First-principles data

Crystal	Theory	Theoretical band gap [eV]	expt.
rock-salt potassium chloride	PBE0	7.3	optical gap = 7.8 eV (lowest absorption peak)